Calculated properties

| crystal | space group | case | observed | functional | volume [Å³/atom] |
|---|---|---|---|---|---|
| Ba₃MgCd₅As₆ | I4̄m2, No. 119 | - | - | HSEsol | 25.4 |
| CsHo2Te3 | R3m | - | - | DFT-r2SCAN | 35.3 |
| KAl₂GeAs | P3̄m1, No. 164 | - | - | r2SCAN+rVV10 | 24.1 |
| CdSnSe₃ | C222₁, No. 20 | - | - | r2SCAN+rVV10 | 29.6 |
| CuBeSi₃ | Pmm2, No. 25 | spin-paired calculation | - | DFT-r2SCAN | 15.9 |
| Y₂Al₃Ge | R3̄m, No. 166 | - | - | DFT-r2SCAN | 19.8 |
| MoGe | P2₁3, No. 198 | - | - | DFT-r2SCAN | 15.3 |
| Cs₄SrO₃ | Pbca, No. 61 | - | - | DFT-r2SCAN | 31.4 |
| Ta₂O₃F₃ | Pmmm, No. 47 | - | - | DFT-r2SCAN | 15.4 |
| LiPdAs | P63/mmc | - | - | DFT-r2SCAN | 15.2 |
| OsSi | F4̄3m, No. 216 | - | OsSi (P213): volume 13.22 Å³/atom (diffraction) | r2SCAN+rVV10 | 18.9 |
| HfTi₂Nb₄Mo | R3m, No. 160 | - | - | DFT-r2SCAN | 17.8 |
| AlAs₇ | P2₁2₁2₁, No. 19 | - | - | r2SCAN+rVV10 | 25.8 |
| Sr7LaV4O16 | P4mm | - | - | DFT-r2SCAN | 13.2 |
| La₂(SO₄)(SeO₃)₂ | C2/c, No. 15 | - | - | DFT-r2SCAN | 14.4 |
| Rb2Sn2O3 | R-3m | - | volume 23.07 Å³/atom (diffraction) | DFT-r2SCAN | 23.3 |